Compound & Space group & expt. & Functional & Remark & Formation energy from the elements [eV per atom] \\
\hline
ordered PbS0.25Te0.75 & Pm & - & SevenNet-l3i5 (machine-learned potential) & - & -0.43 \\
SbAgSn2Al2 & P-6m2 & - & r²SCAN & doubtful: it includes the strain energy of another functional's geometry & 0.30 \\
SrPbO2 & Pma2 & - & GGA-PBE & doubtful: it includes the strain energy of another functional's geometry & -1.86 \\
ordered Zr0.5Ti0.5O2 & Pc & ZrTiO4 (alloy, Pbcn): formation enthalpy -2024 kJ/mol (298 K, oxide-melt solution calorimetry) & GGA-PBE & - & -3.24 \\
Hf3SnS8 & P-3m1 & - & r2SCAN+rVV10 & - & -1.56 \\
ordered Ta0.5Nb0.5P & P-6m2 & - & WC & doubtful: it includes the strain energy of another functional's geometry & -0.76 \\
NaZn13 & Fm-3c & - & SevenNet-l3i5 (machine-learned potential) & - & -0.06 \\
CaAl2HfO6 & I-42m & - & MACE-MPA-0 (machine-learned potential) & - & -3.19 \\
CoIr3Ni2Si3 & P3m1 & - & r²SCAN & - & -0.23 \\
Mn3Co3Si2 & P-4m2 & - & GGA-PBEsol & - & -0.30 \\
manganese silicide (MnSi) & F-43m & MnSi (P213): formation enthalpy -60.7 kJ/mol (298 K) & GGA-PBE & - & 0.71 \\
MgTiN2 & P6_3/mmc & - & SevenNet-l3i5 (machine-learned potential) & - & -1.19 \\
TaHfPt2Te8 & P2/m & - & GGA-PBEsol & - & -0.34 \\
Sn2Si3C4Ge & P3m1 & - & LAK & doubtful: it includes the strain energy of another functional's geometry & 0.25 \\
FePtNi6 & Pmm2 & - & r²SCAN & doubtful: it includes the strain energy of another functional's geometry & -0.06 \\
Sb2Se3 & Pnnm & Sb2Se3 (Pnma): formation enthalpy -128.7 kJ/mol (298.15 K) & SevenNet-0+D3(BJ) (machine-learned potential) & - & -0.29 \\